Computed values

- In₂MgNi (Cmcm): r²SCAN closest Ni–In contact distance 2.66 Å, closest Mg–Ni contact distance 2.77 Å
- La₃Ni₃Si (C2/m): r²SCAN heat of formation -0.45 eV per atom
- Ge₂Sr₃Zn₂ (C2/m): r²SCAN imaginary part of the interband dielectric function at 3 eV 9.9, imaginary part of the interband dielectric function at 5 eV 5.6
- Ba3HoRu2O9 (P63/mmc): r²SCAN atomic volume 14.5 Å3/atom [experiment: volume 14.50 Å³/atom (diffraction)]
- InZn₂Zr (P4/mmm): r²SCAN bare Drude plasma energy 4.76 eV, lowest of the three principal unscreened plasma energies 4.63 eV, ħω of the lowest plasmon 13.77 eV, percentage of solar radiation absorbed by an opaque slab 48 %, daylight transmittance of a 10 nm film 23 %, spectral width of the indefinite-permittivity range 0.00 eV
- Rb3GePSe7 (P-1): r²SCAN+SOC valence-band spin-splitting energy 0.00 meV, valence-band spin-splitting strength αv 0.00 eV Å, SOC-induced conduction-band spin splitting 0.00 meV, linear spin-splitting coefficient of the conduction band 0.00 eV Å
- TaSeAt (F-43m): r²SCAN+rVV10 atomic volume 27.4 Å3/atom
- CaHfO₁₂S₃ (R3c): r²SCAN heat of formation -2.18 eV per atom